Ba3MnPuS6 [R-3c] was studied in r2SCAN+rVV10, where its partial DOS of Ba 5d states at E$_F$ per eV and Ba atom equals 0.027, its partial DOS of Mn 3d states at E$_F$ per eV and Mn atom equals 0.18, its partial DOS of Pu 6d states at E$_F$ per eV and Pu atom equals 0.009, its partial DOS of Pu 5f states at E$_F$ per eV and Pu atom equals 3.35 and its partial DOS of S 3p states at E$_F$ per eV and S atom equals 0.096. YScPt$_4$In$_2$ intermetallic [P$\bar{6}$m2, No. 187] was studied in r2SCAN meta-GGA, where its ⟨V$_{Bader}$⟩(Y) equals 14.4 Å³, its ⟨V$_{Bader}$⟩(Sc) equals 11.1 Å³, its ⟨V$_{Bader}$⟩(Pt) equals 23.7 Å³ and its ⟨V$_{Bader}$⟩(In) equals 17.6 Å³. Within r2SCAN+rVV10, Ca(ClO2)2 [Ccce] is found to have a hydrostatic pressure coefficient of the energy gap of -61.6 meV/GPa, a calculated slope of E$_g$ versus the natural logarithm of volume of 2.03 eV, a calculated direct-gap volume deformation potential a$_V$ of 2.13 eV and a B of 32.9 GPa. AgAu$_3$Zn$_2$ intermetallic [Cmmm, No. 65] was studied in r2SCAN meta-GGA, where its occupation n_4d per Ag atom equals 9.9, its occupied Ag 4d band centre relative to E$_F$ equals -4.74 eV, its occupation n_5d per Au atom equals 9.8, its occupied Au 5d band centre relative to E$_F$ equals -4.82 eV, its occupation n_3d per Zn atom equals 10 and its occupied Zn 3d band centre relative to E$_F$ equals -7.79 eV. Ag$_7$Zn$_2$Ga$_3$ intermetallic [P2/m, No. 10] was studied in r2SCAN meta-GGA, where its density of states at the Fermi energy equals 0.27 per eV per atom. Within r2SCAN meta-GGA, orthorhombic zirconium tungstate phosphate is found to have a ⟨V$_{Bader}$⟩(Zr) of 10.2 Å³, a ⟨V$_{Bader}$⟩(W) of 12.2 Å³, a ⟨V$_{Bader}$⟩(P) of 2.8 Å³ and a ⟨V$_{Bader}$⟩(O) of 17.9 Å³. SrAmHfTiO$_6$ [F$\bar{4}$3m, No. 216] was studied in r2SCAN+U, where its interband contribution to ε$_2$ at 3 eV equals 1.0 and its interband contribution to ε$_2$ at 5 eV equals 5.0. Ca3Zr2SnN6 [C2/m] was studied in r2SCAN meta-GGA, where its atomic volume equals 13.2 Å³ per atom. C$_{10}$H$_{16}$ClN$_3$O$_3$ [P$\bar{1}$, No. 2] was studied in r2SCAN+rVV10, where its occupation n_2p per N atom equals 2.8, its occupied N 2p band centre relative to the VBM equals -6.89 eV, its occupation n_3p per Cl atom equals 5.7 and its occupied Cl 3p band centre relative to the VBM equals -1.60 eV. Within r2SCAN meta-GGA, YIrIn intermetallic [P$\bar{6}$2m, No. 189] is found to have a mean net atomic charge of Y from Bader analysis of 1.72 e, a mean net atomic charge of Ir from Bader analysis of -1.88 e and a mean net atomic charge of In from Bader analysis of 0.16 e. Within r2SCAN meta-GGA, Np$_2$Ir$_3$Zn intermetallic [R$\bar{3}$m, No. 166] is found to have a real dielectric function ε$_1$(633 nm) of -1.3 and an Im(ε) at 633 nm of 26. As measured, CuSe2O5 (C2/c) has an ordered moment of 0.52 μB (for Cu, at 6 K, by neutron diffraction, on a single crystal). Within HSE06 hybrid DFT, copper(II) diselenite [C2/c, No. 15] is found to have a largest sphere-integrated Cu moment magnitude of 0.74 Bohr magnetons. SrNi$_2$Cu intermetallic [R3m, No. 160] was studied in r2SCAN meta-GGA, where its real dielectric function ε$_1$(633 nm) equals -2.5 and its Im(ε) at 633 nm equals 15. antifluorite dipotassium selenide was studied in HSE06 hybrid DFT, where its calculated direct band gap equals 3.20 eV and its bandgap calculated with spin–orbit coupling (SOC) equals 2.97 eV. Ba$_3$Ru$_2$O$_7$ (barium ruthenium oxide) [I4/mmm, No. 139] was studied in r2SCAN meta-GGA, where its B equals 134 GPa. RuNb$_4$S$_8$ (ruthenium niobium sulfide) [P6$_3$/mmc, No. 194] was studied in r2SCAN meta-GGA, where its occupation n_4d per Ru atom equals 7.0, its occupied Ru 4d band centre relative to E$_F$ equals -2.69 eV, its occupation n_4d per Nb atom equals 4.1, its occupation n_3p per S atom equals 4.4 and its occupied S 3p band centre relative to E$_F$ equals -3.96 eV. Within r2SCAN+U+rVV10, Tl2MoI4Cl2 [P-1] is found to have a magnetic moment per atom of 0.00 μB/atom. Within HSE06 hybrid DFT, Cu2AlS3 [Cc] is found to have a calculated E$_g$ of 0.00 eV. Within r2SCAN meta-GGA, BaSrYBiO$_6$ [P222, No. 16] is found to have an occupation n_5p per Ba atom of 5.9, an occupied Ba 5p band centre relative to the VBM of -10.50 eV, an occupation n_4d per Y atom of 1.3, an occupied Y 4d band centre relative to the VBM of -2.09 eV, an occupation n_6s per Bi atom of 0.9 and an occupied Bi 6s band centre relative to the VBM of -8.14 eV. Mn$_2$FeGe$_3$ (manganese iron germanide) [Cmmm, No. 65] was studied in r2SCAN meta-GGA, where its electric field gradient V$_{zz}$ at Mn equals -5.55 ×10²¹ V/m², its electric field gradient asymmetry η at the manganese nucleus equals 0.78, its abs(C$_Q$) for Mn equals 44.3 MHz, its highest-frequency Mn NQR line equals 12.1 MHz, its electric field gradient V$_{zz}$ at Fe equals -4.54 ×10²¹ V/m² and its electric field gradient asymmetry η at the iron nucleus equals 0.00. CaAg$_2$Zn$_2$ intermetallic [I4/mmm, No. 139] was studied in r2SCAN meta-GGA, where its formation energy from the elements equals -0.19 eV atom⁻¹. GaVO$_3$ (gallium vanadium oxide) [P2$_1$/m, No. 11] was studied in r2SCAN+U, where its formation energy from the elements equals -2.24 eV atom⁻¹. C$_4$H$_6$N$_{14}$Ni [P$\bar{1}$, No. 2] was studied in r2SCAN+rVV10 shifted to the HSE06 gap, where its refractive index for 589 nm light polarised at an angle of 31° to the b-axis equals 1.69, its refractive index at 589 nm in a direction 30° from the a axis equals 1.88 and its n at 589 nm along the indicatrix axis 25° from the crystallographic c axis equals 2.02. Within r2SCAN meta-GGA, PmF3 [I4/mmm] is found to have a ⟨V$_{Bader}$⟩(Pm) of 14.4 Å³ and a ⟨V$_{Bader}$⟩(F) of 10.3 Å³. C$_7$H$_{11}$N$_3$O$_3$ [P$\bar{1}$, No. 2] was studied in r2SCAN+rVV10, where its occupation n_2p per C atom equals 2.8, its occupied C 2p band centre relative to the VBM equals -4.38 eV, its occupation n_1s per H atom equals 0.7, its occupied H 1s band centre relative to the VBM equals -5.39 eV, its occupation n_2p per O atom equals 4.5 and its occupied O 2p band centre relative to the VBM equals -3.88 eV. CuAlAsO [P4/nmm, No. 129] was studied in r2SCAN meta-GGA, where its mean net atomic charge of Cu from Bader analysis equals 0.17 e, its mean net atomic charge of Al from Bader analysis equals 2.30 e, its mean net atomic charge of As from Bader analysis equals -0.69 e and its mean net atomic charge of O from Bader analysis equals -1.78 e. Within r2SCAN+rVV10, Co(C10H8N2)(C2O4) [C2] is found to have a stiffness matrix element C$_{44}$ of 1.5 GPa, a stiffness matrix element C$_{55}$ of 39.3 GPa, a stiffness matrix element C$_{66}$ of 1.4 GPa, a stiffness matrix element C$_{15}$ of 29.2 GPa, a stiffness matrix element C$_{25}$ of 7.9 GPa and a stiffness matrix element C$_{35}$ of 26.8 GPa. Within r2SCAN meta-GGA, Ba$_3$SrIn$_4$ intermetallic [P4/mmm, No. 123] is found to have an occupation n_5p per Ba atom of 6.0, an occupied Ba 5p band centre relative to E$_F$ of -14.18 eV, an occupation n_5s per In atom of 1.7, an occupied In 5s band centre relative to E$_F$ of -5.05 eV, an occupation n_5p per In atom of 2.6 and an occupied In 5p band centre relative to E$_F$ of -1.14 eV. Within r2SCAN+rVV10, BaPd$_2$Se$_4$ (barium palladium selenide) [P2$_1$/m, No. 11] is found to have a B/G of 2.64, a longitudinal speed of sound of 3.33 km/s, a S-wave velocity V$_S$ of 1.67 km/s, an average elastic wave velocity v$_m$ of 1.88 km/s, a Debye temperature (Θ$_D$) of 191 K and a minimum lattice thermal conductivity of 0.43 W/m-K. Ir$_2$InGa$_2$ intermetallic [I4/mmm, No. 139] was studied in r2SCAN meta-GGA, where its unscreened intraband plasma energy equals 4.14 eV, its smallest principal Drude plasma energy ħω_p equals 2.01 eV, its lowest volume plasmon energy E$_p$ equals 16.89 eV, its plasmonic figure of merit −ε′/ε″ at 633 nm equals 0.09, its absorptance averaged over the solar spectrum in the opaque limit equals 44 % and its visible light transmittance of a 10 nm film equals 27 %. D019 Ni$_3$In was studied in r2SCAN meta-GGA, where its shortest Ni–Ni bond length equals 2.48 Å and its NN Ni–In separation equals 2.65 Å. Within r2SCAN+rVV10, AcBrClF [R3m, No. 160] is found to have a calculated E$_g$ of 4.99 eV.